First-principles data

| Formula | Symmetry | Case | Method | Remark | Result | lab value |
|---|---|---|---|---|---|---|
| lutetium oxyfluoride (LuOF) | R3̄m | (0001) slab, 12.4 Å thick layer | r²SCAN | - | surface energy per unit area 1.20 J m⁻² | - |
| CdGeSn₄S₃Se₃ | P2/m | - | PBEsol | - | volume 23.5 Å3/atom | - |
| ordered MgSi₀.₅Ge₀.₅O₃ | R3 | - | rigid-ion Morse (force field) | - | B_0 202 GPa | - |
| CoPdO₂ delafossite | - | Fe dopant on a Co site (FeCo), dopant: Fe, 25% | LDA | doubtful | cell spin magnetic moment 0.739 μ_B | - |
| Zn₆P₃Br₂Cl | P31m | - | HSE06 | - | calculated E_gap 0.65 eV | - |
| Rb2PtS2 | Immm | Au substituting for Pt, 25% Au | PBE | - | calculated maximum gap around the Fermi energy 0.708 eV; calculated E_gap (HOMO-LUMO) 0.102 eV | - |
| (0 1 0) CuAl₂ surface | Cmcm | 11.7 Å thick layer | PBE+D3 | doubtful: it includes the strain energy of another functional's geometry | surface energy per unit area 1.56 J m⁻² | - |
| BiSeI | Pnma | (010) surface, 6.3 Å film | PBE+D3(BJ) | - | conduction band minimum below the vacuum level 4.06 eV | BiSeI (Pnma): electron affinity = 4.1 eV (film, UPS ionisation energy minus the measured optical gap) |
| NiSi | Pmmn | (010) surface, 6.5 Å film | MACE-MPA-0 (machine-learned potential) | doubtful | surface energy per unit area 1.67 J m⁻² | - |
| wurtzite HgTe | P63mc | (10-10) surface, 12.0 Å film | CHGNet 0.3.0 (machine-learned potential) | - | surface energy per unit area 0.01 J m⁻² | - |
| (1 1 0) zinc-blende silicon carbide surface | - | H-terminated 7.7 Å slab | HSE06@PBE | - | calculated E_gap 3.04 eV | bulk SiC (3C, F-43m): band gap = 2.2 eV (bulk) |
| (0001) hcp cobalt surface | - | 5.9 Å thick layer | LDA | - | mean density of states in a window of roughly ±0.2 eV centred on E_F 1.206 states/eV per atom; electron spin polarization in an energy window around E_F -69.49 %; largest local magnetic moment (spin contribution) 1.632 μ_B | - |
| (3 1 1) antifluorite magnesium germanide surface | - | 13.4 Å thick layer | PBEsol | - | surface energy per unit area 1.22 J m⁻² | - |
| scandium monotelluride (ScTe) | P6₃/mmc | Cl dopant on a Te site (ClTe) (site 1 of 2), dopant: Cl, 25% | PW91 | - | mean density of states in a window of roughly ±0.4 eV centred on E_F 0.846 states/eV per atom | - |
| (0 1 0) LiC surface | Immm | 9.6 Å thick layer | r²SCAN | doubtful: it includes the strain energy of another functional's geometry | surface energy per unit area 0.93 J m⁻² | - |
| ordered Hf₀.₅Zr₀.₅SnS₄ | Pm | 2D form, 1L | optB88-vdW | doubtful: it includes the strain energy of another functional's geometry | E_f -1.04 eV/atom | - |